DFT results

| formula | symmetry | functional | result | experiment |
|---|---|---|---|---|
| C | No. 227 | GW (G₀W₀@PBE) | calculated bandgap 5.48 eV | band gap = 5.47 eV (diamond, 300 K) |
| AuCu I | - | DFT-PBEsol | E_form -0.06 eV per atom | formation enthalpy = -18 kJ/mol, or -0.0932 eV per atom (at 320 K, by liquid tin solution calorimetry) |